When Heusler Ni$_{2}$MnSb in Fm$\bar{3}$m is calculated with LDA, the average DOS within approximately ±0.2 eV of the Fermi level is 0.555 states/eV per atom, the average band velocity magnitude at E$_{F}$ is 4.522 10⁵ m/s, the electron spin polarization in an energy window around E$_{F}$ is -8.93 % and the max. atomic spin moment m$_{s}$ is 3.360 μ_B. When Nb$_{2}$CaKO$_{6}$ in Cmmm is calculated with GAM, the average DOS within approximately ±0.2 eV of the Fermi level is 0.201 states/eV per atom. We ran HISS on CuPtRhTi in Pmmm (pressure: 4.5 GPa) and found that its computed electronic band gap is 0.0 eV. In experiments on Al2Pu (Fd-3m), the formation enthalpy is -142.3 kJ/mol (solution calorimetry). When Al$_{2}$Pu in Fd$\bar{3}$m is calculated with GGA-PBEsol (remark: not the ground state), the formation energy from the elements is -0.4 eV per atom. In the lab, unstrained ScCuO2 (R-3m) shows an exciton binding of 0.38 eV (the top of a reported range from 0.3 eV). We ran G0W0+BSE on delafossite ScCuO2 in R-3m (+4.5% biaxial strain in the (0001) plane) and found that its E$_{b}$^exc of the direct-exciton ground state is 0.350 eV, its E$_{opt}$ (first bright exciton) is 3.029 eV and its index of refraction n at a wavelength of 589 nm accounting for electron-hole attraction is 2.590. When CoRuMoNb in F$\bar{4}$3m is calculated with WC, the average DOS within approximately ±0.2 eV of the Fermi level is 1.730 states/eV per atom, the average band velocity magnitude at E$_{F}$ is 1.935 10⁵ m/s, the electron spin polarization in an energy window around E$_{F}$ is -24.37 % and the max. atomic spin moment m$_{s}$ is 0.905 μ_B. We ran PET-MAD-S 1.6 (machine-learned potential) on Mo$_{2}$TaN$_{3}$ in R32 and found that its lowest optical phonon frequency at Γ (imaginary shown as negative) is 168.1 cm⁻¹. When ZnInGaSnN4 in Amm2 (Cm order with 50% unlike pairs) is calculated with PET-OMat-S (machine-learned potential), the v$_{t}$ (polycrystal) is 3.271 km s⁻¹ and the elastic Debye temperature θ$_{D}$ is 450.8 K.